Calculated properties

According to DFT (r2SCAN), Ti2Ga2Al3Ge in #21 has a formation energy of -0.4 eV per atom.
According to DFT (r2SCAN), LaPt4Sn12 in #204 has a density of 9.21 g/cm³, an energy above competing phases of 1 meV/atom, a cohesive energy of 4.32 eV/atom and a states at Fermi level of 0.51 per eV per atom.
At the r2SCAN+U level, BaMnSi2O6 in #87 shows a density of 3.92 g/cm³ and an energy above competing phases of 66 meV/atom.
According to DFT (r2SCAN), Hg2CoPt3Se6 in #164 has a density of 10.17 g/cm³, an energy above competing phases of 23 meV/atom, a cohesive energy of 3.53 eV/atom and a states at Fermi level of 0.29 per eV per atom.
Measurements on ZrO2 (Pca21) find a volume of 11.28 Å³/atom (diffraction). At the DFT (PBE) level, ZrO2 in #29 shows a volume of 12 Å³ per atom.
According to DFT (PBE), HfIrGa in P-62m has a net magnetic moment of 0.0 μB per atom.
At the DFT (r2SCAN) level, SrCu2CoOSe2 in #5 shows a density of 6.20 g/cm³, an energy above competing phases of 80 meV/atom and a cohesive energy of 4.19 eV/atom.
At the DFT (r2SCAN) level, Ca2PbIrO6 in #14 shows a density of 7.52 g/cm³, an energy above competing phases of 74 meV/atom and a cohesive energy of 5.01 eV/atom.
At the DFT (PBEsol) level, LaSmSb in #129 shows an energy to lift an f electron into the empty bands, in the Hubbard-I limit of 5.0 eV.
According to DD-RSH-CAM with spin-orbit coupling, Rb5S2Cl in P21/c has a calculated excess of the least direct gap over the band gap by DD-RSH-CAM of 0.02 eV.
At the DFT (r2SCAN) level, Ca3(CN2)Te2 in C2/m shows a volume of 24 Å³ per atom.
At the DFT (r2SCAN) level, Y2PdGe6 in #38 shows a density of 6.64 g/cm³, an energy above competing phases of 85 meV/atom, a cohesive energy of 4.48 eV/atom and a states at Fermi level of 0.23 per eV per atom.
According to DFT (PBE), SnC2O4 in #15 has a net magnetic moment of 0.0 μB per atom.
At the hybrid DFT (HSE06) level, SbO2F in #14 shows a calculated band gap of 3.3 eV.
According to r2SCAN+U, MnFeInO4 in R3m has a net magnetic moment of 0.0 μB per atom.
According to diffusion Monte Carlo on cohesion (with LDA's fixed nodes), KBrO3 in R3m has a cohesive energy by diffusion Monte Carlo of 2.71 eV per atom.
According to a learned potential, on a structure that the potential relaxed and DFT didn't, Na3Ag2Bi3Ni2O12 in #8 has a volume by a learned potential, on a structure that it relaxed and DFT didn't of 13.76 Å³ per atom, a formation energy by a learned potential, on a structure that it relaxed and DFT didn't of -1.038 eV per atom and an energy above rivals by a learned potential, on a structure that it relaxed and DFT didn't of 76 meV per atom.
At the DFT (r2SCAN) level, NaFeP in #129 (no spin) shows a volume of 16 Å³ per atom.
At the band alignment (HSE06, as a correction to r2SCAN) level, the (11-1) surface of LaCuS2 in P21/c (against: water) shows a margin for making hydrogen at pH 7 by HSE06 of 0.78 eV, a margin for making oxygen at pH 7 by HSE06 of 0.22 eV and a limiting margin for splitting neutral water by HSE06 of 0.22 eV.
According to hybrid DFT (HSE06), NaAsSeS in #9 has a calculated least direct gap of 2.10 eV.
At the hybrid DFT (HSE06) level, CdSnF6 in #148 shows a formation energy of -2.5 eV per atom.
At the r2SCAN+rVV10 level, Mg2SnS4 in #82 shows a net magnetic moment of 0.0 μB per atom.
According to r2SCANh, Mg3BN3 in #123 has a formation energy of -1.0 eV per atom.
According to r2SCAN linear response, Zn2Ni3Co2Se7 in #5 (transition: Curie) has a Curie-Weiss temperature by linear response of -371 K and a magnon bandwidth by linear response of 155 meV.
At the HSEsol level, K2NaSb in #194 shows a calculated least direct gap of 0.97 eV, a density of 2.53 g/cm³ and an energy above competing phases of -15 meV/atom.
At the DFT (r2SCAN) level, MgMn2Zn in #216 shows a formation energy of 0.0 eV per atom.
At the DFT (r2SCAN) level, Y3Cu2Al7 in #166 shows a net magnetic moment of 0.0 μB per atom.
According to hybrid DFT (HSE06), NaZnP in #194 has a calculated band gap of 1.9 eV.
According to hybrid DFT (HSE06), Li2CaZrO4 in I-4m2 has a calculated least direct gap of 5.30 eV, a density of 3.66 g/cm³ and an energy above competing phases of 50 meV/atom.
At the DD-r2SCANH with spin-orbit coupling level, Cs2TiO3 in #63 shows an excess of the least direct gap over the band gap by DD-r2SCANH of 0.10 eV.
At the DFT (PBE) level, Ag2Bi6Te5S5 in #6 shows a density of 6.57 g/cm³, an energy above competing phases of 34 meV/atom and a cohesive energy of 2.88 eV/atom.
At the DFT (PBE) level, K2ReH6 in #225 shows a net magnetic moment of 0.0 μB per atom.